Computed values

Formula & Space group & Case & Functional & Remark & Result & observed \\
\hline
MgCd$_2$HgSe$_4$ & I$\bar{4}$2m, tetragonal & - & DD-RSH-CAM & - & calculated VBM–CBM gap 1.9 eV & - \\
NbWTe4 & Cm & - & rev-vdW-DF2 & - & volume 26 Å^3/atom & - \\
scheelite-type yttrium vanadate & - & - & DD-RSH-CAM & - & calculated VBM–CBM gap 5.8 eV & YVO4 (I41/amd): band gap = 3.7 eV (phosphor host, Eu activated) \\
CdZn2Te3 & C2221 & - & r2SCAN & - & volume 31 Å^3/atom & - \\
Nb$_2$MoRu$_4$Cu & P4/mmm, tetragonal & - & MACE-MPA-0 (machine-learned potential) & doubtful: it relaxed to a cell whose proportions differ from the given one's by over 8% & lowest zone-center optical phonon frequency (negative if imaginary) 92.47 1/cm & - \\
CsVS2 & C2/c & -1% uniaxial strain along [010] & HSE06 & - & largest on-site spin moment 0.015 Bohr magnetons & - \\
Ba$_2$SrO$_3$ & Immm, orthorhombic & - & PBEsol+D3(BJ) & - & volume 19 Å^3/atom & - \\
KNi$_2$Se$_2$ & I4/mmm, tetragonal & - & r2SCAN & - & DOS within ~0.2 eV of E$_F$ 1.117 states/eV per atom; directionally averaged bare plasma frequency 3.311 eV; ab-plane unscreened plasma frequency 3.709 eV; c-axis unscreened plasma energy 2.321 eV; direction-averaged resistivity scaling figure of merit (ρ$_{0λ}$) 13.17 10⁻¹⁶ Ω m²; ab-plane ρ × λ 10.28 10⁻¹⁶ Ω m² & - \\
SnPb5SiO8 & Imm2 & - & r2SCAN & - & volumetric mass density 7.337 g cm⁻³; average nearest-neighbor distance 1.974 Å; cell parameter a 7.409 Å; unit-cell edge length b 7.510 Å; cell length c 10.66 Å; mean separation ⟨d⟩ between tin and its 2 closest neighbors 2.043 Å & - \\
Ga$_3$AlP$_3$Sb & Amm2, orthorhombic & - & MACE-MPA-0 (machine-learned potential) & without LO-TO splitting & highest Γ-point phonon frequency 385 1/cm & - \\
In$_3$GaAs$_4$ & Amm2, orthorhombic & - & r2SCAN+D3(BJ)-ATM & - & volume 27 Å^3/atom & - \\
HfZr$_2$ & P6/mmm, hexagonal & (0001) plane strained biaxially by -1% & rev-vdW-DF2 & - & volume 22 Å^3/atom & - \\
anatase (titanium(IV) oxide) & - & shear strain of +3% between the [100] and [001] directions & r2SCAN & doubtful & isotropic average of the lattice thermal conductivity tensor at 300 K 9.241 W m-1 K-1; lattice thermal conductivity κ$_L$ along c at 300 K 5.567 W m-1 K-1; mean phonon thermal conductivity κ$_{ph}$ at 300 K, excluding phonon-isotope scattering 9.270 W m-1 K-1 & TiO2 (I41/amd): thermal conductivity = 4.3 W/(m K) (film, 345 nm, along c, 295 K, time-domain thermoreflectance); TiO2 (anatase, I41/amd): thermal conductivity = 5.7 W/(m K) (300 nm polycrystalline sputtered film, through-thickness, electrical conductivity below 3 S/m, pulsed light heating thermoreflectance) \\
ZnPbP$_2$ & I$\bar{4}$2d, tetragonal & (001) plane strained biaxially by +2% & r2SCAN & - & strain energy per atom 5.555 meV/atom; mean in-plane stress σ$_∥$ (positive = tensile) 1.802 GPa & - \\
Y$_4$Au$_3$Li & P4/mmm, tetragonal & (001) plane strained biaxially by -2.4% & HSE06 & - & volume 23 Å^3/atom & - \\
GaB$_2$NP$_2$ & P3m1, trigonal & - & r2SCAN & - & volumetric mass density 3.932 g cm⁻³; average nearest-neighbor distance 1.834 Å; cell parameter a 3.205 Å; cell length c 7.941 Å; average first-shell bond length around the P site 1.971 Å & - \\
ruthenium monoaluminide & P4/mmm, tetragonal & - & OFR2 & - & volume 13 Å^3/atom & RuAl (Pm-3m): volume = 13.39 Å³/atom (diffraction) \\
ScSbSe & I4/mmm, tetragonal & - & HSE06 & - & formation enthalpy -1.2 eV atom⁻¹ & - \\
SiSbSe$_3$ & R$\bar{3}$, rhombohedral & - & r2SCAN+D3(BJ) & doubtful & ε(0) 30 & - \\
NbNi$_2$Si$_3$ & P$\bar{4}$m2, tetragonal & constrained to the VNi$_2$Si$_3$ lattice & HISS & - & lowest zone-center optical phonon frequency (negative if imaginary) 162.9 1/cm & - \\
ZrAuCu & I4mm, tetragonal & - & r2SCAN & without LO-TO splitting & highest Γ-point phonon frequency 208 1/cm & - \\
Y2Fe4Si3Ge & Amm2 & +1.2% biaxial strain in the (001) plane & PET-OMat-S (machine-learned potential) & - & volume 15 Å^3/atom & - \\
Al2Te5 & Cmc21 & -1% biaxial strain in the (001) plane & r2SCANh+SOC & - & calculated smallest direct gap 1.704 eV & - \\
KSeO4 & P-1 & - & r2SCAN & - & formation enthalpy -1.0 eV atom⁻¹ & - \\